With HSE06, we obtain for Sn2Bi2Te5 in Cm an energy of formation of -0.22 eV per atom.
Calculations on orthorhombic InGa₃P₂As₂ in Amm2, no. 38 with sX-LDA yield a computed smallest direct gap of 0.980 eV.
With r2SCAN, we obtain for Mg3Zn3S2Te3Se in Cm an energy of formation of -0.97 eV per atom.
With r2SCAN, we obtain for tetragonal Ba₂HFCl₂ in P4̄m2, no. 115 (on the lattice of Sr2HFCl2) a computed band gap of 3.98 eV.
With r²SCAN+SOC, we obtain for Ti4AsSbBi2 in P2/m (remark: doubtful: it includes the strain energy of another functional's geometry) an energy of formation of -0.40 eV per atom.
Calculations on rhombohedral ordered In₀.₅Ga₁.₅O₃ in R3̄, no. 148 (on the lattice of InAl3O6) with ωB97X yield a computed smallest direct gap of 9.880 eV. When In0.5Ga1.5O3 (alloy, monoclinic beta-Ga2O3 type (dominant), C2/m) is measured, the band gap is 4.55 eV (film).
Calculations on rhombohedral ScPdCu₃Ni in R3m, no. 160 with r2SCAN yield a density of 8.412 g/cm³, a mean distance to the nearest neighbour of 2.536 Å, a lattice constant a of 4.807 Å, a lattice constant c of 11.86 Å, a mean distance from Ni to its 6 nearest neighbours of 2.415 Å and a mean distance from Cu to its 6 nearest neighbours of 2.407 Å.
With r2SCAN, we obtain for Ba3Ti2S7 in I4/mmm a density of 4.171 g/cm³, a mean distance to the nearest neighbour of 2.621 Å, a lattice constant a of 4.796 Å, a lattice constant c of 25.34 Å and a mean distance from the Ti site to its 6 nearest neighbours of 2.420 Å.
With PBEsol, we obtain for tetragonal LiNa₂CuO₂ in I4/mmm, no. 139 a density of 2.952 g/cm³, a mean distance to the nearest neighbour of 1.995 Å, a lattice constant a of 4.837 Å, a lattice constant c of 7.138 Å and a mean distance from the Li site to its 13 nearest neighbours of 2.913 Å.
With LC-ωPBE, we obtain for tetragonal zinc aluminum selenide in I4̄2m, no. 121 a computed smallest direct gap of 7.779 eV. In experiments on ZnAl2Se4 (I-4), the band gap is 3.5 eV (single crystal, 298 K).
With PET-OMat-S (machine-learned potential), we obtain for Hg4Se2STe in Pm a bulk modulus of 40 GPa.
Calculations on B2 CoFe (-3% biaxial strain in the (111) plane) with PET-OMat-S (machine-learned potential) (remark: doubtful: this method may have relaxed the cell to another structure than the given one) yield an energy relative to the unstrained cell of 24.63 meV/atom and a mean in-plane stress, positive in tension of -7.746 GPa.
Calculations on monoclinic Ge₆S₂Se₃Te in P2/m, no. 10 with r2SCAN yield an energy of formation of -0.10 eV per atom.
Calculations on La2YScO6 in P1 with MACE-MPA-0 (machine-learned potential) yield a shear modulus (Hill average) of 49.37 GPa, a Young's modulus (Hill average) of 130.5 GPa, a highest zone-centre vibration of the computed cell of 554.6 cm⁻¹, an energy of mixing from Y3ScO6 and La3ScO6 in the R-3 structure of 11.29 meV/atom, a Poisson's ratio (Hill average) of 0.321 and a longitudinal speed of sound in a polycrystal of 5.951 km/s.
With HSE06, we obtain for monoclinic Pb₄Se₂STe in Cm, no. 8 (+2% uniaxial strain along [001], other dimensions held) a computed band gap of 1.07 eV.
With BLYP, we obtain for rhombohedral Mg₂SnGeO₆ in R3, no. 146 a longitudinal speed of sound in a polycrystal of 6.882 km/s, a transverse speed of sound in a polycrystal of 3.888 km/s and an elastic Debye temperature of 571.0 K.
Calculations on rhombohedral Sr₂Ir₃Rh in R3̄m, no. 166 with HISS yield a computed band gap of 0.00 eV.
Calculations on trigonal Pt₂LiB in P3̄m1, no. 164 with PBEsol (remark: doubtful: the cell is unstable against strain in DFT) yield an elastic constant C11 of 77.48 GPa, an elastic constant C12 of 117.8 GPa, an elastic constant C13 of 74.08 GPa, an elastic constant C33 of 143.9 GPa and an elastic constant C44 of 27.89 GPa.
With MN15, we obtain for tetragonal Al₄Sn₂TeS in I4̄, no. 82 a computed band gap of 2.54 eV.
Calculations on orthorhombic RhB₂ in Pmmn, no. 59 with PBEsol yield an energy of formation of -0.14 eV per atom.
With PET-OMat-S (machine-learned potential), we obtain for orthorhombic Ti₂VSi₆ in C222, no. 21 an energy of formation of -0.51 eV per atom.
Calculations on HfAg5 in P4/mmm with vdW-DF3-opt1 yield a volume of 17.4 Å³ per atom.
Calculations on Sr2HgO2Cl2 in C2/m with PBEsol (remark: without LO-TO splitting) yield a top optical phonon of 603 cm⁻¹.
Calculations on CsHO in Cmc21 (+3% biaxial strain in the (001) plane) with MACE-MPA-0 (machine-learned potential) yield a volume of 21.1 Å³ per atom.
With WC, we obtain for tetragonal LiCdPS₄ in I4̄, no. 82 an energy of formation of -0.63 eV per atom.
Calculations on CaMgIn in I4/mmm with PBEsol yield a volume of 27.3 Å³ per atom.
With r2SCAN, we obtain for rhombohedral ordered Si₀.₅Ge₀.₁₂₅Sn₀.₃₇₅ in R3m, no. 160 a lowest optical phonon at the zone centre (negative if imaginary) of 37.50 cm⁻¹.
Calculations on trigonal Cr₂WRh₉ in P3̄m1, no. 164 with PET-OMat-S (machine-learned potential) (remark: without LO-TO splitting) yield a top optical phonon of 247 cm⁻¹.
With LDA, we obtain for trigonal InSiCN in P3m1, no. 156 a mean electron mass of 0.23 electron masses.
Calculations on rhombohedral InYO₂ in R3̄m, no. 166 with PBEsol yield a density of states within about 0.2 eV of the Fermi level of 0.209 states/eV per atom, a mean Fermi velocity of 5.338 10⁵ m/s, a shear modulus (Hill average) of 37.33 GPa, a Young's modulus (Hill average) of 100.7 GPa, an elastic constant C11 of 152.0 GPa and an elastic constant C12 of 71.03 GPa.
With HSE06, we obtain for orthorhombic Sc₂Ru₃In in Cmmm, no. 65 an energy of formation of -0.53 eV per atom.
With r2SCAN, we obtain for InGa2P3 in I-4m2 (at 4 GPa) a lattice constant a of 3.891 Å, a lattice constant c of 16.65 Å, a density of 4.574 g/cm³, a mean distance to the nearest neighbour of 2.365 Å, a shortest distance from In to its first shell of neighbours of 2.487 Å and a longest distance from In to its first shell of neighbours of 2.487 Å.